GGA-PBE gives EuFe2As2 (space group I4/mmm) a volume of 17.0 Å³/atom. When it is measured, the volume is 18.50 Å³/atom (diffraction).
PET-MAD-S 1.6 (machine-learned potential) predicts that Li₂SbPO₆ (space group R-3) has a volume of 8.7 Å³/atom.
r²SCAN predicts that Fe3Pt (space group P4/mmm) (on the lattice of Fe3Co) has a density of states within about 0.2 eV of the Fermi level of 0.644 states/eV per atom, a mean Fermi velocity of 3.982 10⁵ m/s, a spin polarisation near the Fermi level of -64.76 % and a largest spin moment on one atom of 2.860 μB. Experiment gives unstrained Fe3Pt (Cu3Au type, Pm-3m) an ordered moment of 2.7 μB (for Fe, 4.2 K, atomically ordered).
r²SCAN gives Cs2Sn2Cl3Br3 (space group Pmm2) (+1.2% biaxial strain in the (001) plane) a volume of 38.2 Å³/atom.
GGA-PBEsol predicts that Zn₄SSe₃ (space group Cc) (remark: doubtful: it relaxed to a cell whose proportions differ from the given one's by over 8%) has a volume of 21.5 Å³/atom.
SevenNet-0 (machine-learned potential) predicts that Ba₂MnS₃ (space group P-6) (remark: doubtful: it relaxed to a cell whose proportions differ from the given one's by over 8%) has a bulk modulus of 25 GPa.
MACE-MPA-0 (machine-learned potential) gives Pb₂ZrTiO₆ (space group P4mm) a volume of 14.3 Å³/atom.
PBE0@PBE predicts that a sheet of WMoTe4 has an ionization potential of 5.28 eV.